Computed values

Formula & Space group & Theory & Result & experiment \\
\hline
Mn$_{2}$(NH$_{3}$)(NH$_{2}$)N & P$\bar{1}$ & r²SCAN+rVV10 & shear modulus 25 GPa; E-modulus 63 GPa & - \\
ZrNbFe$_{4}$ & F$\bar{4}$3m & PBEsol & bulk elastic modulus 193 GPa & - \\
MoB$_{2}$O$_{6}$ & P1 & r²SCAN & energy above the convex hull of competing phases 41 meV/atom & - \\
Hg$_{5}$GaP$_{2}$O & P2$_{1}$/c & r²SCAN+rVV10 & atomic volume 21 Å³/atom & - \\
CuIn2GaO5 & P-6m2 & r²SCAN & total magnetic moment per atom 0.0 Bohr magnetons per atom & - \\
FeNiB & P4/nbm & r²SCAN & calculated density 7.85 g/cm^3; energy above the convex hull of competing phases 32 meV/atom; cohesive energy 5.40 eV atom⁻¹; density of states at the Fermi level 0.47 per eV per atom & - \\
Li$_{5}$(O$_{2}$)$_{6}$ & P2/m & r²SCAN & calculated E$_{gap}$ 0.0 eV & - \\
Co$_{2}$Rh (110) surface & Pnma & PBEsol & surface energy per unit area 2.8 J/m^2 & - \\
Sc$_{2}$Mn$_{3}$Fe (112) surface & Cmcm & r²SCAN & surface energy per unit area 1.8 J/m^2 & - \\
YAlAs2 & Amm2 & r²SCAN+rVV10 & calculated density 4.64 g/cm^3; energy above the convex hull of competing phases 47 meV/atom; cohesive energy 4.73 eV atom⁻¹; density of states at the Fermi level 0.07 per eV per atom & - \\
SrCuSb$_{2}$O$_{5}$ & P$\bar{1}$ & r²SCAN & atomic volume 16 Å³/atom & - \\
Cu$_{3}$Ge$_{2}$Os$_{2}$O$_{12}$ & Pn$\bar{3}$ & r²SCAN+U & calculated E$_{gap}$ 0.6 eV & - \\
Ti$_{2}$Co$_{3}$CuGa$_{2}$ & P4$_{2}$/mcm & r²SCAN & total magnetic moment per atom 0.4 Bohr magnetons per atom & - \\
Cd2TeSe & Pna21 & r²SCAN+rVV10 & total magnetic moment per atom 0.0 Bohr magnetons per atom & - \\
CuBS$_{2}$ & P6$_{3}$/m & HSE06 & calculated E$_{gap}$ 1.7 eV & CuBS2 (I-42d): optical gap = 3.61 eV (at an unstated temperature, by diffuse reflectance, on a powder) \\
S & I4$_{1}$/acd & r²SCAN+D4 & atomic volume 26 Å³/atom & S (Fddd): volume = 25.32 Å³/atom (diffraction) \\